La2GdSi2 (P4/mbm), (211) surface; r²SCAN; surface energy 1.0 J/m2
rhombohedral Mg2AlCr3S8 (R-3m); Boltzmann equation in the hybrid HSE06 (remark: without scattering by spins); κph anisotropy ratio (max/min, 300 K, HSE06-BTE) 1.10; lattice thermal conductivity along the least conductive direction at room temperature (BTE, HSE06) 18.14 W m⁻¹ K⁻¹; orientation-averaged phonon thermal conductivity at room temperature calculated with the HSE06 hybrid functional 19.3 W m⁻¹ K⁻¹
orthorhombic Dy2Ni3Ga5 (010) surface (Ibam); r²SCAN; surface energy 1.5 J/m2
trigonal ZrSeS (P3m1); r2SCAN+rVV10; density 4.62 g/cm³; signed distance to the hull of all other phases (positive above) 0 meV atom⁻¹; atomization energy per atom 5.60 eV per atom
C40 NbSi2 (P6222); r2SCAN, at 300 K with vibrations; phonon-corrected volume V at room temperature from the r2SCAN meta-GGA 14.69 Å3/atom [expt.: volume = 14.60 Å³/atom (diffraction)]
GaSiO3 (P-31m); r²SCAN; average sound velocity vm 4.77 km/s; maximum speed of sound in any direction 8.95 km/s; speed of the slowest acoustic mode in its slowest direction 3.43 km/s; polycrystalline acoustic impedance 33.4 MRayl; minimum lattice thermal conductivity at room temperature (Cahill model) 1.38 W m⁻¹ K⁻¹
tetragonal BeHgSn2As4 (I-42m); r2SCAN+rVV10; lattice thermal conductivity along the a axis at room temperature from the Boltzmann transport equation with r2SCAN 6.72 W m⁻¹ K⁻¹; b-axis lattice thermal conductivity at room temperature from the Boltzmann transport equation with r2SCAN 6.72 W m⁻¹ K⁻¹; r2SCAN BTE lattice thermal conductivity along c at room temperature 4.68 W m⁻¹ K⁻¹; phonon mean free path at 50% cumulative lattice thermal conductivity at room temperature (BTE, r2SCAN) 52.6 nm; isotopically pure average lattice thermal conductivity at room temperature (r2SCAN, BTE) 6.20 W m⁻¹ K⁻¹; four-phonon (4ph) share of scattering among the phonons responsible for heat transport at room temperature from the Peierls–Boltzmann equation in r2SCAN 19.6 %
tetragonal Ba3In2O6 (I4/mmm); r²SCAN; net magnetic moment μ 0.0 μB/atom
Ni2Mn3O8 (C2/m); a learned potential, Reuss's bound at 300 K, on a structure that the potential relaxed and DFT didn't; MLIP-predicted bulk modulus (Reuss average) at room temperature 138.4 GPa
tetragonal Ag2ZnSiTe4 (I-42m); r2SCAN's bands fitted to HSE06's (with spin-orbit coupling); input bandgap (HSE06+SOC) 0.88 eV
trigonal BaSr2O3 (P-3m1); Boltzmann equation in r2SCAN; fraction of the phonon thermal conductivity carried by interband tunneling at room temperature (r2SCAN BTE) 6.23 %; maximum-to-minimum directional phonon thermal conductivity ratio at room temperature from the r²SCAN functional 1.02; lattice thermal conductivity along the least conductive direction at room temperature (r2SCAN) 4.15 W m⁻¹ K⁻¹; mean fractional phonon linewidth ⟨Γ/ω⟩ at room temperature from r²SCAN 3.8 %; mean κ_lat at room temperature obtained by solving the phonon Boltzmann equation with r2SCAN force constants 4.21 W m⁻¹ K⁻¹
sapphire (Al2O3); PBE0; theoretical direct band gap 8.91 eV; density 4.00 g/cm³; signed distance to the hull of all other phases (positive above) -347 meV atom⁻¹ [expt.: band gap = 8.7 eV (α, single crystal), density = 3.98 g/cm³ (sapphire, 293 K)]